Formula  Symmetry  System  Theory  Remark  Result  experiment
FeAsSe  P21/c  (110) surface, 11.8 Å film  GGA-PBEsol  doubtful  electron affinity 4.8 eV  -
Cd4STe3  P-4m2  -  r²SCAN  -  calculated widest gap near the Fermi level 1.043 eV; calculated gap between filled and empty levels 1.043 eV  -
Sc2RuBi  P4/mmm  (110)-oriented surface, 9.2-Å-thick slab  r2SCAN+SOC  -  work function 4.0 eV  -
KNa2Au3P2  R-3m  -  SG4  -  elastic constant C44 17.16 GPa; Poisson's ratio (Hill average) 0.316; longitudinal speed of sound in a polycrystal 2.884 km/s; transverse speed of sound in a polycrystal 1.496 km/s; elastic Debye temperature 176.2 K  -
Ti3Al (trititanium aluminide)  I4/mmm  -  GGA-PBEsol  -  volume 16 Å³/atom  Ti3Al (P63/mmc): volume 16.72 Å³/atom (300 K, diffraction)
MgCdO2  Pmmn  neutral V_O defect (next to 4 Cd and 2 Mg), relative to the pure elements, supercell of 32 atoms  LDA  doubtful: it includes the strain energy of another functional's geometry  defect formation energy 3.8 eV  -
BaTiV2O8  C2/m  -  LDA  doubtful: it includes the strain energy of another functional's geometry  energy of formation -3.1 eV/atom  -
HfV2Ag2  Cmcm  -  MACE-MPA-0 (machine-learned potential)  -  volume 17 Å³/atom  -